Calculated properties

crystal; space group; system; functional; remark; result; observed
ordered Sn1.5Ge0.5C; No. 156; -; PET-OMat-S (machine-learned potential); -; "elastic modulus C11 124.2 GPa; elastic modulus C12 42.23 GPa; elastic modulus C13 11.97 GPa; elastic modulus C33 65.98 GPa; elastic modulus C44 -5.42 GPa"; -
Ga2TeSe; R3m; at 2 GPa; MACE-MPA-0+D3(BJ) (machine-learned potential); without LO-TO splitting; highest phonon wavenumber at q = 0 (without LO–TO splitting) 282 cm^-1; -
tin dioxide; No. 180; -; rigid-ion Morse (force field); -; cell volume per atom 24.0 Å³ per atom; SnO2 (P42/mnm): volume = 11.92 Å³/atom (diffraction)
NaVO2; C2/m; -; DFT-PBEsol; -; cell volume per atom 10.0 Å³ per atom; -
Se2 Te2 V1 Zr1; No. 6; strained +6.75% in shear between [010] and [001]; PBE+D3(BJ); -; magnetic moment per atom 0.22 μ_B/atom; -
ordered AlP0.75As0.25; No. 38; -; GFN1-xTB (tight binding); -; bulk modulus B_0 69 GPa; -
Ge1 Hf2 O8 Si1; No. 35; strained +3.6% in shear between [001] and [100]; DFT-r2SCAN; -; electron effective mass 0.76 m_e; -
Cd2 Cu1 Ga1 S4; No. 121; -; DFT-r2SCAN; -; bulk modulus B_0 70 GPa; -
KNbWO6; Imma; -; DFT-r2SCAN; -; ΔH_f -2.58 eV atom⁻¹; -
Au1 In2 Sn2; No. 41; (001) biaxial strain, ε = +1.5%; DFT-PBEsol; doubtful; longest In–X distance (X = first-shell neighbor) 3.481 Å; -
S4 Sn1 V1; No. 10; -; PBE+D3(BJ); -; "electronic density of states near the Fermi level (within about 0.2 eV) 0.446 states/eV per atom; degree of spin polarisation around E_F 58.80 %; largest local magnetic moment (spin contribution) 0.798 Bohr magnetons"; -
copper gallium sulfide; No. 25; -; DFT-r2SCAN; -; calculated E_g 0.89 eV; CuGaS2 (phase not stated): band gap = 2.4 eV (direct)